1. BaAu(CN)3 in P21/m: DFT (r2SCAN) volume 18.6 Å³ per atom
2. Ag2 Lu1 Si2 in I4/mmm: DFT (r2SCAN) volume 17.9 Å³ per atom
3. As3 Co1 Mn3 Rh2 in Amm2: DFT (r2SCAN) volume 14.4 Å³ per atom
4. half-Heusler ZrIrSb: DFT (PBE) volume 21.4 Å³ per atom
5. Cs1 Ta1 Te3 in Pna2₁: DFT (PBE) volume 38.1 Å³ per atom
6. Hf5Sn2S12 in C2/m: DFT (PBE) volume 26.3 Å³ per atom
7. Br3 Rh1 Te6 in R3̄c: r2SCAN+rVV10 volume 30.9 Å³ per atom
8. Cl1 F1 Na2 O4 in Pnma: DFT (r2SCAN) volume 14.3 Å³ per atom
9. ordered Sr₀.₂Ca₀.₈O in R3̄m: DFT (r2SCAN) volume 14.4 Å³ per atom
10. LiNiSnO4 in Imma: r2SCAN+U volume 11.0 Å³ per atom
11. AgInSe2 in R-3m: r2SCAN+rVV10 volume 22.2 Å³ per atom [observed: AgInSe2 (I-42d): volume = 27.27 Å³/atom (diffraction)]
12. Tl3 Y1 in P6₃/mmc: DFT (r2SCAN) volume 26.7 Å³ per atom [observed: Tl3 Y1 (Pm-3m): volume = 25.63 Å³/atom (diffraction)]
13. Ag1 Br2 Cs1 in Cmcm: r2SCAN+rVV10 volume 33.0 Å³ per atom [observed: volume = 33.86 Å³/atom (diffraction)]
14. Li2 O6 Te1 Zr1 in R3: DFT (r2SCAN) volume 10.7 Å³ per atom [observed: volume = 10.70 Å³/atom (diffraction)]
15. Rh4PbAs3 in Imm2: DFT (r2SCAN) volume 16.8 Å³ per atom
16. ordered Hf₀.₅Ti₀.₅MnAl in Imm2: DFT (r2SCAN) volume 16.0 Å³ per atom
17. Cr1 Te4 Zn3 in I2₁3: DFT (r2SCAN) volume 29.1 Å³ per atom
18. CaBr₂·6H₂O in P321: r2SCAN+D3 volume 10.5 Å³ per atom [observed: volume = 11.04 Å³/atom (diffraction)]
19. Sr3SnSe4 in R3m: r2SCAN+rVV10 volume 30.1 Å³ per atom
20. KOH·4H2O in Cm: r2SCAN+rVV10 volume 7.8 Å³ per atom [observed: KH9O5 (P21/c): volume = 9.34 Å³/atom (diffraction)]
21. monoclinic LiBO₂: DFT (r2SCAN) volume 9.2 Å³ per atom [observed: volume = 9.26 Å³/atom (diffraction)]
22. Al1 F7 Hf1 in P2₁: DFT (r2SCAN) volume 11.6 Å³ per atom
23. Al1 Pd2 Zn1 in P4/mmm: DFT (r2SCAN) volume 14.1 Å³ per atom
24. ordered NiSe₀.₅S₀.₅ in P4̄m2: DFT (r2SCAN) volume 17.0 Å³ per atom